La$_2$SrGeN in P4/mmm, #123 by r²SCAN+rVV10 => Sr 4d partial density of states at the Fermi level per eV per Sr atom 0.32, La 5d partial density of states at the Fermi level per eV per La atom 0.72, La 4f partial density of states at the Fermi level per eV per La atom 0.080, Ge 4s partial density of states at the Fermi level per eV per Ge atom 0.008, Ge 4p partial density of states at the Fermi level per eV per Ge atom 0.12, N 2p partial density of states at the Fermi level per eV per N atom 0.031
MnIn2Se3S in P1 by r²SCAN+rVV10 shifted to the HSE06 gap => refractive index extrapolated to infinite wavelength 2.51, electronic contribution to the dielectric constant 6.29, index of refraction n for 589 nm light 2.79, static electronic birefringence 0.052, birefringence at 589 nm 0.132, direct absorption onset at α = 1 μm⁻¹ 2.22 eV
InZn$_2$V in P4/mmm, #123 by r²SCAN => wavelength of the reflectance dip 410 nm, R$_{min}$ at the reflectivity dip 49 %
IrRh$_6$Ni in C2/m, #12 by r²SCAN => ħω_p 4.45 eV, rms band velocity at the Fermi level 2.98 ×10⁵ m/s, interconnect figure of merit ρλ 8.16 ×10⁻¹⁶ Ω m², ħω_p,min 4.34 eV, Drude plasma energy (maximum over directions) 4.62 eV, ρ × λ (best axis) 7.83 ×10⁻¹⁶ Ω m²
BiLa$_2$H$_2$I in P-3m1, #164 by r²SCAN => DOS effective mass m$_d$* of the conduction band 0.57 m_0, 300 K effective density of conduction-band states N$_C$ 1.1e+19 per cm³, spacing of the two lowest CBs 0.33 eV, m$_h$ 3.9 m_0, hole density-of-states effective mass 7.0 m_0, valence band effective density of states N$_v$ at 300 K 4.7e+20 per cm³
MnMoZr in Imma, #74 by r²SCAN => average volume per atom 16.9 Å³ per atom
monoclinic InSe by r²SCAN+rVV10 => heat of formation -0.64 eV per atom; vs measured: InSe (R3m): formation enthalpy = -118 kJ/mol (at 298 K)
SnIn$_2$Mg$_2$ in C2/c, #15 by r²SCAN => ε$_2$^inter(0.5 eV) 125, ε$_2$^inter(0.75 eV) 74, ε$_2$^inter(1 eV) 55, ε$_2$^inter(1.25 eV) 35, ε$_2$^inter(1.5 eV) 23, ε$_2$^inter(2 eV) 14
W$_2$CaO$_6$ in C2/m, #12 by r²SCAN+U => depth of the opposite-spin VBM below the overall VBM 2.19 eV, spin splitting between the conduction band edges 0.64 eV
Cs2AgGdCl6 in Fm-3m by r²SCAN+rVV10 shifted to the HSE06 gap => direct absorption onset at α = 10 μm⁻¹ 6.54 eV, direct-transition absorption coefficient α(589 nm) 0.00 per μm, photovoltaic efficiency limit of a 0.5 μm film from direct optical transitions 0.0 %
Pt$_{12}$Pd$_3$Fe in P4/mmm, #123 by r²SCAN => average volume per atom 15.1 Å³ per atom
Cu$_2$CeK$_2$Se$_4$ in C2/m, #12 by HSE => computed minimum direct band gap 1.29 eV, computed SOC-corrected band gap 0.97 eV, computed minimum vertical band gap in the presence of SOC 1.18 eV
WYSr$_2$O$_6$ in P2$_1$/c, #14 by r²SCAN+U => average Bader charge of Sr 1.62 e, average Bader charge of Y 2.20 e, average Bader charge of W 2.87 e, average Bader charge of O -1.38 e
OsZnSr$_2$O$_6$ in I4/m, #87 by r²SCAN => Os spin moment magnitude (with SOC) 0.86 μ_B, net spin moment μ$_S$ from a spin-orbit calculation 1.91 μB per formula unit
Pt$_9$Pd$_2$Ti in P4/mmm, #123 by r²SCAN => average Bader charge of Ti 1.71 e, average Bader charge of Pd 0.16 e, average Bader charge of Pt -0.23 e
Al$_2$Sr$_{10}$ClF$_{25}$ in Fd-3m, #227 by r²SCAN => average volume of strontium atoms by Bader partitioning 16.2 Å^3, average volume of aluminum atoms by Bader partitioning 2.9 Å^3, average volume of chlorine atoms by Bader partitioning 31.2 Å^3, average volume of fluorine atoms by Bader partitioning 13.9 Å^3
Ra$_2$CsI$_5$ in Immm, #71 by r²SCAN+rVV10 => computed minimum vertical band gap in the presence of SOC 3.35 eV
Cd$_3$Ba$_4$Li$_2$As$_6$ in Cmcm, #63 by r²SCAN+rVV10 => electron occupation of the 5p subshell per barium atom 6.0, band center ε_5p − E$_{VBM}$ of occupied Ba states -13.31 eV, electron occupation of the 4d subshell per cadmium atom 10, band center ε_4d − E$_{VBM}$ of occupied Cd states -8.77 eV, electron occupation of the 4s subshell per arsenic atom 1.8, band center ε_4s − E$_{VBM}$ of occupied As states -10.09 eV
Lu$_5$Ge$_3$O in P6$_3$/mcm, #193 by r²SCAN => heat of formation -1.45 eV per atom
SnPd$_3$Sc$_2$ in P-3m1, #164 by r²SCAN => electron occupation of the 5p subshell per tin atom 3.1, centroid of the occupied Sn 5p PDOS (E$_F$ = 0) -3.33 eV
Sc2MgNi2 in P4/mbm by r²SCAN => reflectance at 450 nm 54 %, reflectance at 550 nm 53 %, reflectance at 633 nm 59 %, reflectance at 650 nm 60 %
Cu2InTe3 in Cc by r²SCAN+rVV10 => zz component of the In electric-field-gradient tensor in its principal axis system -3.58 ×10²¹ V/m², quadrupole asymmetry parameter for indium 0.99, absolute value of the nuclear quadrupole coupling constant of indium 66.9 MHz, highest pure quadrupole resonance frequency of indium 10.2 MHz
SnGaF$_5$ in Immm, #71 by r²SCAN shifted to the HSE06 gap => refractive index extrapolated to infinite wavelength 1.63, electronic contribution to the dielectric constant 2.65, index of refraction n for 589 nm light 1.66, static electronic birefringence 0.015, birefringence at 589 nm 0.013, reciprocal dispersive power 29
TaCaKS$_4$ in P2$_1$/m, #11 by r²SCAN => r2SCAN-calculated gap in the absence of spin-orbit effects 2.70 eV